Relaxed structures from a DFT study of Ni on Ga's site in Ga2O3 (C2/m); octahedral Ga site

They can include metastable forms, forms that only their symmetry keeps from distorting, and reference structures, such as a clean host or a free molecule. Many lattices were held, and may come from another functional.

A supercell with the defect (35 Ga, 1 Ni and 54 O atoms, charge +1), relaxed in r2SCAN:
90
Lattice="0 9.1397 0 7.5287 4.5699 -5.651 -10.8849 0 -5.6579" pbc="T T T"
O -3.633 6.083 -9.935
O -3.642 9.139 -9.934
O -3.632 12.196 -9.934
Ga -2.635 4.57 -9.603
Ga -2.65 7.615 -9.641
Ga -2.65 10.664 -9.64
O 0.223 6.007 -9.155
O 0.223 12.271 -9.154
O -5.915 4.57 -9.112
O -5.915 7.62 -9.104
O 0.19 9.14 -9.096
O -5.913 10.661 -9.104
O -2.167 7.605 -7.862
O -2.166 10.672 -7.863
O -2.188 4.57 -7.833
Ga -5.454 4.571 -7.336
Ga 0.678 6.068 -7.329
Ga -5.431 7.633 -7.335
Ga 0.675 9.14 -7.314
Ga -5.429 10.649 -7.334
Ga 0.679 12.212 -7.33
O 1.661 7.602 -7.07
O 1.662 10.677 -7.071
O -4.468 3.043 -7.022
O 1.685 4.57 -7.021
O -4.469 6.1 -7.021
O -4.431 9.14 -7.03
Ga -8.685 1.53 -6.72
Ga -2.549 3.044 -6.681
Ga -8.67 4.569 -6.713
Ga 3.601 4.569 -6.702
Ga -2.55 6.095 -6.68
Ga -8.685 7.607 -6.718
Ga 3.586 7.611 -6.705
Ga -2.522 9.139 -6.703
Ga 3.586 10.667 -6.705
O -6.778 1.446 -5.979
O -0.654 3.046 -6.013
O -6.787 4.569 -6.013
O 5.489 4.569 -6.014
O -0.653 6.091 -6.011
O 5.49 7.615 -6.013
O -6.778 7.692 -5.977
O -0.653 9.139 -5.999
O 5.49 10.664 -6.013
O -8.829 3.03 -5.302
O -2.716 4.569 -5.285
O -8.828 6.108 -5.301
O 3.434 6.098 -5.305
O -2.726 7.622 -5.29
O -8.772 9.139 -5.252
O 3.421 9.14 -5.305
O -2.728 10.655 -5.29
O 3.434 12.181 -5.305
Ni -6.96 9.139 -4.693
Ga -6.961 3.054 -4.609
Ga -0.812 4.57 -4.598
Ga -6.96 6.085 -4.608
Ga 5.33 6.093 -4.613
Ga -0.817 7.615 -4.596
Ga 5.323 9.14 -4.62
Ga -0.818 10.663 -4.596
Ga 5.33 12.188 -4.614
O -5.068 3.051 -4.282
O 1.106 4.568 -4.256
O -5.068 6.087 -4.282
O 1.101 7.612 -4.272
O -5.125 9.139 -4.287
O 1.1 10.664 -4.273
Ga -4.082 1.525 -3.996
Ga 2.104 3.043 -3.988
Ga -4.056 4.569 -3.984
Ga 2.105 6.093 -3.988
Ga -4.081 7.613 -3.996
Ga 2.092 9.138 -3.984
O -1.167 3.046 -3.442
O -1.167 6.093 -3.441
O -1.167 9.139 -3.442
O -3.597 1.516 -2.226
O 2.599 3.038 -2.204
O -3.595 4.569 -2.208
O 2.6 6.1 -2.203
O -3.597 7.622 -2.226
O 2.557 9.138 -2.195
Ga -0.696 3.047 -1.665
Ga -0.696 6.091 -1.665
Ga -0.704 9.139 -1.668
O 0.302 1.519 -1.363
O 0.311 4.57 -1.376
O 0.301 7.62 -1.362

A supercell with the defect (63 Ga, 1 Ni and 96 O atoms, charge +1), relaxed in r2SCAN:
160
Lattice="0 -12.1863 0 10.8849 0 5.6579 -2.7817 -6.0931 11.3065" pbc="T T T"
O -0.277 -10.675 1.369
O -0.29 -7.619 1.371
O -0.29 -4.567 1.371
O -0.276 -1.511 1.369
Ga 0.72 -12.186 1.704
Ga 0.701 -9.141 1.668
Ga 0.701 -6.093 1.67
Ga 0.701 -3.045 1.668
O 3.584 -10.747 2.149
O 3.584 -1.439 2.149
O 3.558 -7.628 2.212
O 3.559 -4.558 2.212
O 1.192 -9.147 3.441
O 1.175 -6.093 3.447
O 1.192 -3.039 3.441
O 1.188 -12.186 3.466
Ga 4.041 -10.688 3.971
Ga 4.038 -7.618 3.992
Ga 4.038 -4.567 3.992
Ga 4.04 -1.497 3.971
O 5.025 -9.157 4.237
O 5.025 -3.028 4.237
O 5.048 -12.186 4.276
O 5.033 -6.093 4.273
Ga 0.811 -13.711 4.618
Ga 6.957 -12.186 4.612
Ga 0.811 -10.66 4.618
Ga 6.947 -9.145 4.605
Ga 0.816 -7.617 4.605
Ga 6.95 -6.093 4.606
Ga 0.816 -4.568 4.605
Ga 6.947 -3.041 4.605
O 2.711 -13.707 5.285
O 8.843 -12.186 5.297
O 2.712 -10.665 5.285
O 8.844 -9.146 5.296
O 2.706 -7.616 5.304
O 8.845 -6.093 5.297
O 2.706 -4.57 5.304
O 8.844 -3.04 5.296
O 0.65 -12.186 6.014
O 6.785 -10.661 6.006
O 0.653 -9.14 6.008
O 6.782 -7.62 6.006
O 0.648 -6.093 6.013
O 6.782 -4.566 6.006
O 0.653 -3.046 6.008
O 6.785 -1.525 6.006
Ga 2.546 -12.186 6.695
Ga 8.683 -10.665 6.703
Ga 2.546 -9.138 6.698
Ga 8.677 -7.618 6.7
Ga 2.538 -6.094 6.699
Ga 8.677 -4.569 6.701
Ga 2.546 -3.049 6.698
Ga 8.683 -1.522 6.703
O -1.682 -13.713 7.041
O 4.455 -12.186 7.029
O -1.682 -10.66 7.041
O 4.455 -9.137 7.026
O -1.684 -7.619 7.045
O 4.45 -6.093 7.042
O -1.684 -4.568 7.044
O 4.454 -3.05 7.026
Ga -0.681 -15.234 7.322
Ga 5.449 -13.71 7.321
Ga -0.687 -12.186 7.322
Ga 5.45 -10.662 7.321
Ga -0.681 -9.139 7.322
Ga 5.452 -7.615 7.325
Ga -0.689 -6.093 7.323
Ga 5.452 -4.571 7.325
O 2.188 -13.712 7.854
O 8.325 -12.187 7.862
O 2.188 -10.661 7.854
O 8.33 -9.143 7.862
O 2.176 -7.614 7.869
O 8.322 -6.093 7.863
O 2.175 -4.573 7.869
O 8.33 -3.044 7.862
O -0.19 -15.24 9.105
O 5.907 -13.712 9.104
O -0.206 -12.186 9.1
O 5.907 -10.66 9.104
O -0.191 -9.132 9.106
O 5.913 -7.62 9.107
O -0.231 -6.093 9.115
O 5.913 -4.566 9.107
Ga 2.651 -13.709 9.632
Ga 8.788 -12.186 9.644
Ga 2.651 -10.664 9.632
Ga 8.786 -9.139 9.645
Ga 2.673 -7.603 9.633
Ga 8.795 -6.093 9.642
Ga 2.673 -4.584 9.633
Ga 8.786 -3.047 9.644
O 3.634 -15.239 9.945
O 9.787 -13.71 9.931
O 3.642 -12.187 9.936
O 9.787 -10.662 9.931
O 3.634 -9.135 9.946
O 9.79 -7.619 9.933
O 3.662 -6.093 9.946
O 9.79 -4.567 9.933
Ga -0.587 -16.746 10.247
Ga -0.587 -7.625 10.247
Ga 5.558 -15.231 10.268
Ga -0.572 -13.705 10.257
Ga 5.558 -12.186 10.264
Ga -0.572 -10.667 10.257
Ga 5.558 -9.141 10.268
Ga 5.577 -6.093 10.265
O 1.323 -16.832 10.987
O 7.448 -15.238 10.958
O 1.315 -13.724 10.951
O 7.451 -12.186 10.956
O 1.315 -10.648 10.951
O 7.448 -9.135 10.959
O 1.323 -7.54 10.986
O 7.456 -6.093 10.957
O -0.73 -15.253 11.663
O 5.389 -13.712 11.669
O -0.737 -12.186 11.665
O 5.389 -10.66 11.669
O -0.73 -9.119 11.663
O 5.377 -7.606 11.677
O -0.669 -6.093 11.711
O 5.377 -4.58 11.676
Ga 1.145 -15.223 12.35
Ga 1.146 -9.15 12.35
Ni 1.144 -6.093 12.269
Ga 7.287 -13.711 12.362
Ga 1.142 -12.187 12.362
Ga 7.287 -10.663 12.362
Ga 7.284 -7.618 12.363
Ga 7.285 -4.57 12.363
O 3.041 -15.229 12.682
O 3.047 -12.186 12.69
O 3.041 -9.143 12.682
O 2.979 -6.093 12.681
Ga 4.025 -16.754 12.969
Ga 4.051 -13.708 12.976
Ga 4.051 -10.664 12.976
Ga 4.025 -7.618 12.969
O 6.932 -15.235 13.523
O 6.934 -12.187 13.522
O 6.932 -9.139 13.523
O 6.935 -6.094 13.519
O 4.51 -16.765 14.74
O 4.511 -7.607 14.74
O 4.516 -13.714 14.753
O 4.516 -10.658 14.753
Ga 7.401 -15.232 15.298
Ga 7.407 -12.186 15.298
Ga 7.401 -9.14 15.298
Ga 7.394 -6.093 15.294
O 8.4 -16.761 15.601
O 8.407 -13.713 15.587
O 8.407 -10.659 15.587
O 8.4 -7.611 15.601

A supercell with the defect (35 Ga, 1 Ni and 54 O atoms, charge +1), relaxed in HSE06:
90
Lattice="0 9.1259 0 7.529 4.563 -5.6313 -10.8985 0 -5.6559" pbc="T T T"
O -3.641 6.073 -9.922
O -3.651 9.126 -9.922
O -3.641 12.179 -9.922
Ga -2.654 4.563 -9.586
Ga -2.67 7.603 -9.626
Ga -2.67 10.648 -9.626
O -5.908 4.564 -9.094
O 0.24 5.987 -9.138
O -5.908 7.609 -9.085
O 0.196 9.126 -9.072
O -5.906 10.645 -9.084
O 0.24 12.265 -9.137
O -2.198 7.594 -7.851
O -2.199 10.657 -7.851
O -2.219 4.564 -7.82
Ga -5.458 4.564 -7.321
Ga 0.678 6.058 -7.309
Ga -5.433 7.622 -7.32
Ga 0.673 9.127 -7.294
Ga -5.432 10.631 -7.319
Ga 0.679 12.195 -7.309
O 1.649 7.591 -7.052
O 1.65 10.662 -7.053
O -4.484 3.038 -7.005
O 1.677 4.564 -7
O -4.485 6.091 -7.005
O -4.444 9.126 -7.014
Ga -8.701 1.53 -6.717
Ga -2.56 3.039 -6.671
Ga -8.684 4.563 -6.714
Ga 3.596 4.563 -6.688
Ga -2.561 6.087 -6.67
Ga -8.702 7.595 -6.717
Ga 3.579 7.6 -6.691
Ga -2.533 9.126 -6.694
Ga 3.58 10.652 -6.691
O -6.79 1.431 -5.973
O -0.664 3.043 -6.012
O -6.803 4.563 -6.017
O 5.484 4.563 -6.006
O -0.662 6.082 -6.01
O 5.486 7.604 -6.004
O -6.791 7.695 -5.972
O -0.664 9.126 -5.995
O 5.486 10.648 -6.003
O -8.837 3.023 -5.29
O -2.724 4.563 -5.266
O -8.837 6.103 -5.29
O 3.432 6.09 -5.283
O -2.735 7.61 -5.271
O 3.419 9.126 -5.281
O -2.736 10.641 -5.271
O 3.432 12.162 -5.282
O -8.77 9.126 -5.231
Ni -6.968 9.126 -4.693
Ga -6.972 3.051 -4.603
Ga -0.817 4.563 -4.586
Ga -6.972 6.076 -4.603
Ga 5.33 6.084 -4.596
Ga -0.823 7.604 -4.584
Ga 5.323 9.126 -4.603
Ga -0.823 10.647 -4.584
Ga 5.33 12.169 -4.596
O -5.08 3.047 -4.283
O 1.104 4.562 -4.252
O -5.08 6.078 -4.282
O 1.099 7.602 -4.268
O -5.139 9.126 -4.293
O 1.099 10.648 -4.268
Ga -4.102 1.524 -3.997
Ga 2.093 3.039 -3.983
Ga -4.075 4.563 -3.984
Ga 2.093 6.085 -3.983
Ga -4.101 7.602 -3.997
Ga 2.081 9.125 -3.977
O -1.151 3.041 -3.432
O -1.151 6.084 -3.431
O -1.152 9.126 -3.432
O -3.625 1.515 -2.231
O 2.579 3.032 -2.202
O -3.623 4.563 -2.211
O 2.579 6.093 -2.202
O -3.625 7.612 -2.231
O 2.535 9.125 -2.19
Ga -0.691 3.044 -1.658
Ga -0.691 6.083 -1.658
Ga -0.698 9.126 -1.661
O 0.298 1.517 -1.355
O 0.309 4.563 -1.369
O 0.298 7.609 -1.355

A supercell with the defect (35 Ga, 1 Ni and 54 O atoms, charge +1), relaxed in PBEsol:
90
Lattice="0 9.148 0 7.5225 4.574 -5.6366 -10.8866 0 -5.6577" pbc="T T T"
O -3.639 6.088 -9.922
O -3.649 9.148 -9.921
O -3.638 12.209 -9.922
Ga -2.643 4.574 -9.59
Ga -2.662 7.622 -9.628
Ga -2.661 10.674 -9.627
O -5.929 4.576 -9.102
O 0.203 6.012 -9.144
O -5.929 7.628 -9.095
O 0.171 9.149 -9.081
O -5.925 10.672 -9.094
O 0.203 12.285 -9.142
O -2.165 7.611 -7.854
O -2.164 10.682 -7.854
O -2.188 4.575 -7.822
Ga -5.456 4.576 -7.33
Ga 0.673 6.074 -7.323
Ga -5.433 7.642 -7.329
Ga 0.671 9.149 -7.304
Ga -5.432 10.658 -7.328
Ga 0.675 12.224 -7.323
O 1.653 7.609 -7.061
O 1.654 10.688 -7.062
O -4.475 3.046 -7.016
O 1.677 4.575 -7.008
O -4.476 6.107 -7.015
O -4.436 9.149 -7.024
Ga -8.689 1.531 -6.72
Ga -2.554 3.047 -6.677
Ga -8.673 4.573 -6.712
Ga 3.594 4.573 -6.694
Ga -2.555 6.101 -6.675
Ga -8.69 7.615 -6.719
Ga 3.579 7.618 -6.696
Ga -2.527 9.147 -6.698
Ga 3.58 10.677 -6.697
O -6.782 1.446 -5.972
O -0.659 3.049 -6.006
O -6.79 4.573 -6.008
O 5.483 4.574 -6.001
O -0.657 6.097 -6.003
O 5.484 7.622 -6
O -6.782 7.702 -5.97
O -0.658 9.147 -5.989
O 5.485 10.674 -5.999
O -8.833 3.035 -5.302
O -2.721 4.574 -5.28
O -8.833 6.114 -5.302
O 3.427 6.104 -5.296
O -2.733 7.63 -5.285
O -8.772 9.149 -5.253
O 3.414 9.149 -5.296
O -2.734 10.665 -5.285
O 3.428 12.192 -5.296
Ni -6.964 9.148 -4.694
Ga -6.965 3.057 -4.602
Ga -0.815 4.574 -4.59
Ga -6.965 6.092 -4.602
Ga 5.324 6.099 -4.599
Ga -0.822 7.622 -4.587
Ga 5.316 9.149 -4.607
Ga -0.823 10.673 -4.587
Ga 5.325 12.2 -4.599
O -5.072 3.054 -4.28
O -5.071 6.092 -4.279
O 1.097 7.619 -4.265
O -5.131 9.147 -4.283
O 1.097 10.674 -4.266
O 1.103 4.573 -4.245
Ga -4.092 1.526 -3.994
Ga 2.097 3.046 -3.98
Ga -4.063 4.573 -3.981
Ga 2.098 6.1 -3.98
Ga -4.092 7.621 -3.995
Ga 2.084 9.147 -3.977
O -1.177 3.05 -3.438
O -1.177 6.099 -3.437
O -1.178 9.148 -3.438
O -3.592 1.517 -2.228
O 2.605 3.039 -2.199
O -3.59 4.573 -2.208
O 2.605 6.106 -2.199
O -3.592 7.629 -2.228
O 2.561 9.146 -2.192
Ga -0.695 3.051 -1.665
Ga -0.694 6.097 -1.664
Ga -0.703 9.148 -1.668
O 0.299 1.521 -1.363
O 0.309 4.574 -1.375
O 0.299 7.628 -1.362
